open-framework Si (Si24): theory against experiment

### Direct gap
| source | value | notes |
|---|---|---|
| GW (G0W0 from r²SCAN) | 1.13 eV | calculated |
| r²SCAN | 0.78 eV | calculated |
| HSE03 | 1.00 eV | calculated |
| GGA-PBE | 0.59 eV | calculated |
| mBJ | 1.20 eV | calculated |
| GGA-PBEsol | 0.48 eV | calculated |
| GW (G0W0 from PBE) | 1.11 eV | calculated |
| HSE | 1.12 eV | calculated |
| HSE06@PBE | 1.14 eV | calculated |
| optB86b-vdW | 0.59 eV | calculated |
| GFN1-xTB (tight binding) | 0.54 eV | calculated |
| WC | 0.51 eV | calculated |
| DFT-LDA | 0.50 eV | calculated |
| N12-SX | 1.18 eV | calculated |
| measured | 1.39 eV | smallest direct gap, powder, optical absorption edge |
| measured | 1.51 eV | smallest direct gap, single crystal, optical absorption |

### Bulk modulus
| source | value | notes |
|---|---|---|
| r²SCAN+rVV10 | 85.87 GPa | calculated |
| Stillinger-Weber (force field) | 87.51 GPa | calculated |
| Tersoff (force field) | 83.32 GPa | calculated |
| spline MEAM (force field) | 109.2 GPa | calculated |
| PET-MAD-S 1.6 (machine-learned potential) | 78.18 GPa | calculated |
| vdW-DF-C09 | 78.56 GPa | calculated |
| MACE-MPA-0 (machine-learned potential) | 72.53 GPa | calculated |
| EDIP (force field) | 91.64 GPa | calculated |
| GGA-PBEsol | 81.56 GPa | calculated |
| DFT-LDA | 83.69 GPa | calculated |
| r²SCAN | 84.3 GPa | calculated |
| SCC-DFTB (tight binding) | 85.1 GPa | calculated |
| GGA-PBE | 77.27 GPa | calculated |
| AM05 | 81.52 GPa | calculated |
| measured | 91 GPa | powder, synchrotron X-ray diffraction in a diamond anvil cell |

### Band gap
| source | value | notes |
|---|---|---|
| GW (G0W0 from PBE) | 1.00 eV | calculated |
| GGA-PBEsol | 0.40 eV | calculated |
| r²SCAN | 0.70 eV | calculated |
| GW (G0W0 from r²SCAN) | 1.05 eV | calculated |
| B3LYP | 1.71 eV | calculated |
| DFT-LDA | 0.40 eV | calculated |
| vdW-DF3-opt2 | 0.47 eV | calculated |
| mBJ | 1.15 eV | calculated |
| GGA-PBE | 0.51 eV | calculated |
| RPBE | 0.59 eV | calculated |
| PBE+D2 | 0.49 eV | calculated |
| B3PW91 | 1.52 eV | calculated |
| N12-SX | 1.12 eV | calculated |
| HSE | 1.04 eV | calculated |
| measured | 1.3 eV | Si24, orthorhombic, direct, approximate value |

### Density
| source | value | notes |
|---|---|---|
| LAK | 2.13 g/cm³ | calculated |
| r²SCAN+rVV10 | 2.16 g/cm³ | calculated |
| r²SCAN | 2.15 g/cm³ | calculated |
| HSE | 2.155 g/cm³ | calculated |
| GGA-PBE | 2.119 g/cm³ | calculated |
| GGA-PBEsol | 2.163 g/cm³ | calculated |
| measured | 2.163 g/cm³ | Si24 |